Computed values

We ran GGA-PBEsol on NaLiGa2S4 (I-4) and found that its density ρ is 2.848 g cm⁻³, its ⟨dNN⟩ is 2.370 Å, its average bond length from Na to its 4 closest atoms is 2.686 Å and its average bond length from Li to its 4 closest atoms is 2.516 Å.

When the Cs2AgGaCl6(11-20) surface (P-3m1, trigonal) (14.8 Å thin film) is calculated with PBE+D3(BJ), the ionisation energy is 5.63 eV.

We ran GGA-PBEsol on a neutral Zr vacancy (site 1 of 2) in HfZr3O8 (I-42m) (24-atom cell) and found that its total spin moment per cell is 0.020 μB and its largest on-site spin moment is 0.043 μB.

When AuZn (R-3m) is calculated with GGA-PBEsol (remark: doubtful), the density ρ is 13.96 g cm⁻³.

We ran GGA-PBEsol on the TiNbRu4Al2(11-20) surface (R-3m, rhombohedral) (8.6 Å thin film) and found that its workfunction is 4.66 eV.

We ran optB88-vdW on a neutral Mo vacancy (site 2 of 2) in MoN (P63/mmc) (32-atom cell, Mo-rich) (remark: doubtful: it includes the strain energy of another functional's geometry) and found that its ΔEf is -0.20 eV.

We ran GGA-PBE on the 4H-carborundum(10-10) surface (d_slab = 10.7 Å, hydrogen termination) and found that its calculated band gap is 2.56 eV. When bulk SiC (4H, P63mc) is measured, the band gap is 3.3 eV (indirect).

When the NiCu(11-20) surface (P-6m2, hexagonal) (6.2 Å thin film) is calculated with GGA-PBEsol, the workfunction is 4.66 eV.

When the (001) surface of TaSi2 (I4/mmm) (16.3 Å film) is calculated with RPBE, the workfunction is 4.09 eV. When TaSi2 (P6422) is measured, the work function is 4.75 eV.

When a sheet of 1T-SnSe2 (P-3m1) (3 layers) is calculated with PBEsol+D3(BJ)+SOC, the ionisation energy is 5.88 eV.

We ran GGA-PBEsol on Cd8SeS3Te4 (P3m1) and found that its density ρ is 5.512 g cm⁻³, its ⟨dNN⟩ is 2.614 Å, its a-axis lattice constant is 8.760 Å, its c-axis length is 7.185 Å, its average bond length from S to its 4 closest atoms is 2.581 Å and its average bond length from Se to its 4 closest atoms is 2.676 Å.

When the Cu3Al2(100) surface (C2/m, monoclinic) (10.6 Å thin film) is calculated with GGA-PBE (remark: doubtful: it includes the strain energy of another functional's geometry), the surface formation energy is 1.43 J/m².

When an O dopant on a N site (ON) (site 1 of 4) in Hf4Ti3N7 (R-3m, rhombohedral) (x_O = 3.57%) is calculated with r²SCAN, the a-axis lattice constant is 3.129 Å, the c-axis length is 53.24 Å, the doped-site bond distance d_avg, averaged over the 6 nearest neighbours is 2.288 Å and the relative variation of the volume per atom is 0.124 %.

When HfTiO4 (C2/m) is calculated with r²SCAN, the a-axis lattice constant is 12.63 Å, the b is 3.851 Å, the c-axis length is 6.762 Å, the density ρ is 6.123 g cm⁻³, the ⟨dNN⟩ is 1.903 Å and the cell angle beta (conventional cell) is 106.7 °. In the lab, HfTiO4 (Pbcn) shows a density of 7.21 g/cm³.

We ran PBE0@PBE on the Na2BrCl(110) surface (P4/mmm, tetragonal) (14.4 Å thin film) and found that its E_vac − E_CBM is 1.26 eV.

When the NiCuAl2(100) surface (Imm2, orthorhombic) (8.2 Å thin film) is calculated with GGA-PBE (remark: doubtful), the density of states within about 0.2 eV of the Fermi energy is 0.393 states/eV per atom.

We ran GGA-PBEsol on the Zr2TiN3(10-10) surface (P-3m1, trigonal) (8.2 Å thin film) and found that its ⟨dNN⟩ is 2.081 Å, its separation of the film's two opposite outermost atomic planes is 6.987 Å and its smallest interatomic separation is 1.919 Å.

When the neutral H interstitial (H_{i}) in TaNbGa6 (C2/m, monoclinic) (24-atom simulation cell) is calculated with AM05, the density of states within about 0.4 eV of the Fermi energy is 0.282 states/eV per atom.

When InGa4AlN6 (P3m1, trigonal) is calculated with GGA-PBEsol, the bulk modulus K is 178 GPa.

When the ZrTi2C(11-20) surface (P6_3/mmc, hexagonal) (6.1 Å thin film) is calculated with PW91, the workfunction is 2.67 eV.

When the SnSiO4(110) surface (C222_1, orthorhombic) (15.3 Å thin film) is calculated with GGA-PBEsol, the ionisation energy is 8.31 eV.

When a neutral Ge vacancy (5-fold site) in LaRhGe3 (Fmm2) (under +1.2% of biaxial strain in the (110) plane (on the ordered crystal's own axes), 25-atom cell, from the pure elements) is calculated with GGA-PBEsol, the ΔEf is 1.98 eV.

We ran GGA-PBE on LiAg3C2O6 (P1, triclinic) and found that its average electron effective mass is 0.92 m₀.

When orthorhombic ruthenium diboride is calculated with PET-OMAD-S (machine-learned potential), the E_form is -0.32 eV/atom.

We ran GGA-PBEsol on the (001) surface of Mn (Fm-3m) (7.0 Å film) (remark: doubtful) and found that its calculated band gap is 0.00 eV. In experiments on bulk Mn (phase not stated), the band gap is 0 eV (a metal, no gap).

We ran GGA-PBE on the FeNiSi4(11-20) surface (R-3m, rhombohedral) (3.8 Å thin film) (remark: doubtful) and found that its density of states within about 0.2 eV of the Fermi energy is 0.508 states/eV per atom.

We ran GGA-PBEsol on platinum (Fm-3m, cubic) (remark: doubtful) and found that its density of states within about 0.4 eV of the Fermi energy is 1.499 states/eV per atom.

We ran HSE on GaS (R-3m) and found that its calculated widest gap in the density of states around EF is 2.435 eV and its calculated gap between the highest occupied and lowest unoccupied levels is 2.435 eV. When GaS (3-layer polytype, R-3m) is measured, the band gap is 2.55 eV (film, room-temperature photoluminescence).

We ran r²SCAN on PdTeSe (P21/c) and found that its density of states within about 0.4 eV of the Fermi energy is 0.542 states/eV per atom.

When a P dopant on a S site (PS) (site 6 of 8) in NbW2MoS8 (Cm, monoclinic) (x_P = 6.25%) is calculated with r2SCAN+D3(BJ), the density of states within about 0.4 eV of the Fermi energy is 0.315 states/eV per atom.

When Fe3CoB2 (Fmm2, orthorhombic) is calculated with r²SCAN, the density of states within about 0.2 eV of the Fermi energy is 0.567 states/eV per atom, the spin polarization P close to the Fermi level is -43.89 % and the largest on-site spin moment is 2.340 μB.

When a neutral Pt vacancy defect (VPt) in HfPtSe2Te2 (P3m1, trigonal) (24-atom simulation cell) is calculated with r2SCAN+rVV10, the density of states within about 0.4 eV of the Fermi energy is 0.437 states/eV per atom.